{"formula": "ZnMgGeO4", "sg": "No. 8", "xc": "hybrid DFT (HSE06)", "calculated direct band gap [eV]": 3.820, "optical transition energy (median) [eV]": 11.83}
{"formula": "Ag3Ni", "sg": "P4/mmm", "xc": "vdW-DF-cx", "calculated band gap Eg [eV]": 0.00}
{"formula": "ScPtAuCu", "sg": "Pmmm", "case": "+1.5% biaxial strain in the (001) plane", "xc": "DFT (r2SCAN)", "remark": "doubtful", "lattice parameter a [angstrom]": 3.956, "unit cell dimension c [angstrom]": 4.056}
{"formula": "Sn5MgO6", "sg": "No. 99", "case": "at 3 gigapascals", "xc": "rev-vdW-DF2", "remark": "doubtful: the gap is so narrow that the bands may be inverted", "CBM effective mass [m0]": 0.30}
{"formula": "Cu2Se3", "sg": "No. 63", "case": "+1.6% equibiaxial strain in (010)", "xc": "rev-vdW-DF2", "density of electronic states g(E) within roughly 0.2 eV on either side of the Fermi level [states/eV per atom]": 0.484, "E_strain [meV/atom]": 1.506, "average in-plane stress (tensile positive) [GPa]": 0.922}
{"formula": "CrRuPd6", "sg": "P4/mmm", "xc": "DFT (r2SCAN)", "remark": "doubtful", "polycrystalline shear modulus in the Voigt-Reuss-Hill approximation [GPa]": 65.01, "Hill-averaged Young's modulus [GPa]": 173.9, "elastic tensor component C11 [GPa]": 283.6, "elastic tensor component C12 [GPa]": 101.2, "elastic tensor component C13 [GPa]": 150.3, "elastic tensor component C33 [GPa]": 237.6}
{"formula": "N-Nb2O5", "sg": "C2/m", "case": "-3.6% biaxial strain in the (001) plane, other dimensions held", "xc": "hybrid DFT (HSE06)", "calculated direct band gap [eV]": 3.716, "E_strain [meV/atom]": 49.72, "average in-plane stress (tensile positive) [GPa]": -15.47, "measured": "unstrained Nb2O5 (orthorhombic, Pbam): band gap 3.5 eV"}
{"formula": "Ca3SiO", "sg": "No. 62", "case": "-2.25% [100] uniaxial strain, lateral dimensions fixed", "xc": "vdW-DF2", "calculated band gap Eg [eV]": 0.33, "measured": "unstrained Ca3SiO (Pnma): band gap 0.87 eV (powder, diffuse reflectance)"}
{"formula": "Pb6SiSe8", "sg": "No. 216", "xc": "SG4", "remark": "doubtful", "directionally averaged hole effective mass (harmonic mean) [m0]": 0.849}
{"formula": "In2YbO4", "sg": "No. 12", "case": "+4.5% shear, axes [0001] and [1-100]", "xc": "PET-OMat-S (machine-learned potential)", "E_strain [meV/atom]": 3.686, "σ_shear [GPa]": 1.705}
{"formula": "Li8SF6", "sg": "No. 148", "xc": "SCAN", "remark": "doubtful: it includes the strain energy of another functional's geometry", "ΔEf [eV per atom]": -2.77}
{"formula": "Pb3GeTeSSe2", "sg": "No. 12", "xc": "MACE-MPA-0 (machine-learned potential)", "volume [Å^3/atom]": 28.7}
{"formula": "Al3SbAs2", "sg": "No. 164", "case": "ordered P3m1 structure with 33% unlike-atom pairs", "xc": "TPSS", "remark": "doubtful: it includes the strain energy of another functional's geometry", "ΔEf [eV per atom]": -0.15}
{"formula": "Al2W3Mo2Ta", "sg": "No. 5", "case": "-0.5% equibiaxial strain in (001)", "xc": "EAM (force field)", "E_strain [meV/atom]": 1.244, "average in-plane stress (tensile positive) [GPa]": -2.381}
{"formula": "LaLiIn", "sg": "P63/mmc", "xc": "PET-MAD-S 1.6 (machine-learned potential)", "ΔEf [eV per atom]": -0.46}
{"formula": "WN", "sg": "No. 186", "case": "input structure: wurtzite (B4)", "xc": "MACE-MPA-0 (machine-learned potential)", "volume [Å^3/atom]": 12.0, "measured": "WN (P-6m2): volume 10.23 Å³/atom (diffraction)"}
{"formula": "C4H6O", "sg": "No. 15", "xc": "rVV10", "ΔEf [eV per atom]": -0.24}
{"formula": "C6H11NO2", "sg": "Pna21", "case": "at 2 GPa", "xc": "rVV10", "volume [Å^3/atom]": 7.2}
{"formula": "CsAuBr2I", "sg": "I4/mmm", "xc": "PBEsol+D3(BJ)", "calculated band gap Eg [eV]": 0.00}
{"formula": "KAg2AsCl6", "sg": "R-3", "xc": "DFT (PBEsol)", "ΔEf [eV per atom]": -0.85}
{"formula": "AlNiCo2", "sg": "No. 225", "case": "+1.6% [111] uniaxial strain, lateral dimensions fixed", "xc": "PET-OMat-S (machine-learned potential)", "E_strain [meV/atom]": 3.328, "σ_uniaxial (tensile > 0) [GPa]": 5.769}
{"formula": "GaSrSiH", "sg": "No. 156", "case": "+2.4% equibiaxial strain in (10-10)", "xc": "DFT (PBEsol)", "calculated direct band gap [eV]": 0.930}
{"formula": "SnGe3Se3Te", "sg": "Amm2", "case": "+2% biaxial strain in the (100) plane, other dimensions held", "xc": "DFT (r2SCAN)", "optical transition energy (median) [eV]": 1.978, "E_strain [meV/atom]": 5.625, "average in-plane stress (tensile positive) [GPa]": 1.842}
{"formula": "Pt3RhLa2Si4", "sg": "No. 115", "xc": "DFT (r2SCAN)", "lattice parameter a [angstrom]": 4.249, "unit cell dimension c [angstrom]": 9.992, "density [g/cc]": 9.924, "mean NN distance [angstrom]": 2.618}
{"formula": "Ti4Sn3SrO12", "sg": "No. 38", "case": "ε_[010] = -1%, uniaxial", "xc": "DFT (r2SCAN)", "remark": "doubtful", "CBM effective mass [m0]": 1.33}
{"formula": "GaAlCuCo2Ti", "sg": "No. 25", "case": "ordered Pmm2 structure with 0% unlike-atom pairs", "xc": "mBEEF", "remark": "doubtful: it includes the strain energy of another functional's geometry", "total energy with respect to the Pmm2 configuration with 50% unlike-atom pairs [meV/atom]": 0.029}
{"formula": "LaIrPb2", "sg": "Cmcm", "xc": "DFT (LDA)", "density of electronic states g(E) within roughly 0.2 eV on either side of the Fermi level [states/eV per atom]": 0.567}
{"formula": "rhombohedral TiBaO3", "sg": "No. 160", "xc": "DFT (r2SCAN)", "lowest optical phonon frequency at Γ (imaginary shown as negative) [cm⁻¹]": 170.4, "mean electronic dielectric constant ε∞": 5.252, "static refractive index n(0) averaged over directions": 2.292, "birefringence n∥ − n⊥ relative to the optic axis": -0.109, "measured": "TiBaO3 (P4mm): refractive index 2.365 (at 546 nm); TiBaO3 (tetragonal perovskite, P4mm): electronic permittivity 5.3 (single crystal, ellipsometry); TiBaO3 (tetragonal, P4mm): size of the birefringence 0.073 (single crystal, 293 K, average of four crystals, optically negative)"}
{"formula": "YAgAl", "sg": "Imm2", "xc": "HSE12s", "density of electronic states g(E) within roughly 0.2 eV on either side of the Fermi level [states/eV per atom]": 0.395}
{"formula": "Ag3Ca4Ge", "sg": "No. 166", "case": "at 4.5 gigapascals", "xc": "DFT (r2SCAN)", "change in cell volume [%]": -8.229}
{"formula": "Tl2VSCl5", "sg": "I4mm", "case": "+2% biaxial strain in the (001) plane", "xc": "DFT (r2SCAN)", "volume [Å^3/atom]": 25.8}
{"formula": "Cd2Pb2SSe3", "sg": "No. 156", "xc": "mTASK", "CBM effective mass [m0]": 0.46}